Computed values

formula & symmetry & system & functional & remark & result & experiment \\
\hline
rhombohedral ScInN$_2$ & R$\bar{3}$m & Ti incorporated on the In sublattice, +1.6% (0001) biaxial strain ({111} of the parent cubic lattice), 1 out of 7 replaced & r²SCAN & doubtful & total spin moment m$_s$ of the cell 1 μB; maximum spin magnetic moment on a single atom 0.537 μB & - \\
trigonal WSi$_2$C$_3$ & P3m1 & N incorporated on the C sublattice (site 4 of 6), 1 out of 24 & GGA-PBE & - & substitutional energy -1.16 eV & - \\
tetragonal MnFeNi (110) surface & I4mm & 6.9 Å thick layer & r²SCAN+rVV10 & not the ground state & density of states within about 0.2 eV of the Fermi energy 0.666 states/eV per atom; spin polarization P close to the Fermi level -41.97 %; maximum spin magnetic moment on a single atom 3.903 μB & - \\
monoclinic GaAl$_3$PAs$_3$ (010) surface & Cm & 6.0 Å thick layer & HSE06@PBE & - & electron affinity 4.77 eV & - \\
orthorhombic WMo & Pmm2 & - & rev-vdW-DF2 & - & density of states within about 0.4 eV of the Fermi energy 0.552 states/eV per atom & - \\
rhombohedral AlBAs$_2$ (11$\bar{2}$0) surface & R3m & 16.4 Å thick layer & PW91 & - & electron affinity 4.29 eV & - \\
silicon carbide & - & two-dimensional structure & GFN1-xTB (tight binding) & - & in-plane ⟨Y$_{2D}$⟩ 124.5 N/m & - \\
layered perovskite Sr$_2$VO$_4$ (001) surface & - & 6.3 Å thick layer & r²SCAN & - & specific surface energy 0.74 J/m^2 & - \\
rhombohedral InBP$_2$ (11$\bar{2}$0) surface & R3m & 3.7 Å thick layer & GGA-PBEsol & - & calculated bandgap 1.12 eV & - \\
monoclinic Bi$_2$TiWO$_8$ & C2 & N incorporated on the O sublattice (site 4 of 4), doped with 12.5% nitrogen & GGA-PBE & doubtful & maximum spin magnetic moment on a single atom 0.513 μB & - \\
cubic BaCa & Pm$\bar{3}$m & - & GGA-PBEsol & - & lattice parameter along the a axis 4.627 Å; crystal density 2.974 g/cm³; mean distance to the closest neighbouring atom 4.007 Å; shortest interatomic distance d$_{min}$ 4.007 Å & - \\
Ba10InAl10Bi & Pmm2 & Y substituting for Ba (next to 6 Al, 7 Ba, 2 Bi and 1 In), 10% Y & GGA-PBE & - & density of states within about 0.4 eV of the Fermi energy 0.560 states/eV per atom & - \\
orthorhombic Ni$_3$AgZn$_4$ (010) surface & Cmmm & 18.0 Å thick layer & GGA-PBEsol & - & mean distance to the closest neighbouring atom 2.488 Å; vertical distance between the film's topmost and bottommost nuclei 17.23 Å; shortest interatomic distance d$_{min}$ 2.405 Å & - \\
YMgBiSb & P4/nmm & neutral Mg vacancy, 32-atom cell, from the pure elements & MACE-MPA-0 (machine-learned potential) & - & formation energy -0.06 eV & - \\
C49 titanium disilicide (100) surface & - & 3.5 Å thick layer & RPBE & - & density of states within about 0.2 eV of the Fermi energy 1.177 states/eV per atom & - \\
orthorhombic PdIr$_3$Si$_8$ & Cmmm & - & LDA & - & V/N 15.1 Å³ per atom & - \\
monoclinic GeSiN$_2$S & Cm & - & PBEsol+D3 & - & harmonic mean of the directional hole effective masses 1.488 m0 & - \\
hexagonal MgYAg (10$\bar{1}$0) surface & P$\bar{6}$2m & 6.5 Å thick layer & GGA-PBEsol & doubtful & density of states within about 0.2 eV of the Fermi energy 1.082 states/eV per atom & - \\
alpha-cristobalite GeO2 & P41212 & (001) surface, 9.1 Å film & HSE03 & - & calculated bandgap 3.29 eV & bulk GeO2 (rutile, P42/mnm): band gap 4.68 eV \\
trigonal tellurium (0001) surface & - & 15.9 Å thick layer & HSE06 & - & calculated bandgap 0.00 eV & bulk Te (P3221): band gap 0.33 eV \\
WSTe & P-3m1 & sheet, 2 layers & HSE06@PBE & - & calculated bandgap 0.92 eV & - \\
In2GaAlO6 & P-6m2 & neutral In interstitial, 30-atom cell, from the pure elements & PBEsol+D3(BJ) & doubtful: it includes the strain energy of another functional's geometry & formation energy 4.56 eV & - \\
WMoTeS$_3$ & - & two-dimensional structure & GGA-PBE & - & enthalpy of mixing from the two-dimensional end members WMoS$_4$ and WMoTe$_4$ of the same structure type 18.37 meV per atom & - \\
Hf$_2$S$_2$TeSe & - & two-dimensional structure & GGA-PBE & doubtful: it includes the strain energy of another functional's geometry & enthalpy of mixing from the two-dimensional end members HfSSe and HfSTe of the same structure type 0.829 meV per atom & - \\
cubic Hf$_3$ZrN$_4$ & Pm$\bar{3}$m & Ti incorporated on the Zr sublattice, 1 out of 4 & SevenNet-0 (machine-learned potential) & - & substitutional energy -0.25 eV & - \\
PtPdGeSi & Pm & - & PET-OMat-S (machine-learned potential) & - & enthalpy of formation -0.54 eV atom⁻¹ & - \\
monoclinic GaAlO3 & C2/m & (001) surface, 22.2 Å film & GGA-PBEsol & - & ionization energy 6.69 eV & - \\
rock salt titanium nitride (001) surface & - & 6.4 Å thick layer & RPBE & - & calculated bandgap 0.00 eV & bulk TiN (rock-salt (B1), Fm-3m): band gap 0 eV (a metal, no gap) \\
rhombohedral bismuth ferrite & - & - & GGA-PBE & - & maximum spin magnetic moment on a single atom 3.701 μB & ordered moment 3.7 μB (perovskite, for Fe, neutron diffraction) \\
rhombohedral TlYS$_2$ (11$\bar{2}$0) surface & R$\bar{3}$m & 7.9 Å thick layer & GLLB-SC & - & calculated minimum direct band gap 3.965 eV & - \\
Al3PAs2 & Cc & (010) surface, 17.9 Å film & GGA-PBEsol & - & mean distance to the closest neighbouring atom 2.389 Å; vertical distance between the film's topmost and bottommost nuclei 16.36 Å; shortest interatomic distance d$_{min}$ 2.327 Å & - \\
hexagonal TaNb$_3$N$_4$ & P$\bar{6}$m2 & - & GGA-PBEsol & - & density of states within about 0.4 eV of the Fermi energy 0.200 states/eV per atom & - \\